| Compound | Space group | Method | Formation energy [eV per atom] | measured |
|---|---|---|---|---|
| Lu₅Ge₃ | P6₃/mcm | PET-MAD (a learned potential that was trained on r²SCAN), at its own relaxed structure and not DFT's | -0.84 | formation enthalpy = -745 kJ/mol, or -0.965 eV per atom (give or take 0.023, at 298 K) |
| CuSiO₃·H₂O dioptase | - | vdW-DF-cx | -1.56 | formation enthalpy = -324.8 kcal/mol for CuSiO3(H2O) (dioptase) |
| KBO2 | R-3c | PBE | -2.29 | formation enthalpy = -981.6 kJ/mol (298.15 K) |
| B2 LuIr | - | BLYP | -1.05 | formation enthalpy = -171 kJ/mol (298 K, high temperature calorimetry) |
| EuCd₂P₂ | P3̄m1 | PBEsol | -0.64 | - |
| rock-salt CeN | - | BEEF-vdW | -1.44 | formation enthalpy = -78.2 kcal/mol, or -1.7 eV/atom (298 K) |
| alpha-CuSCN | - | optB88-vdW | 0.13 | - |
| HoCoO₃ | Pnma | B3LYP | -2.66 | - |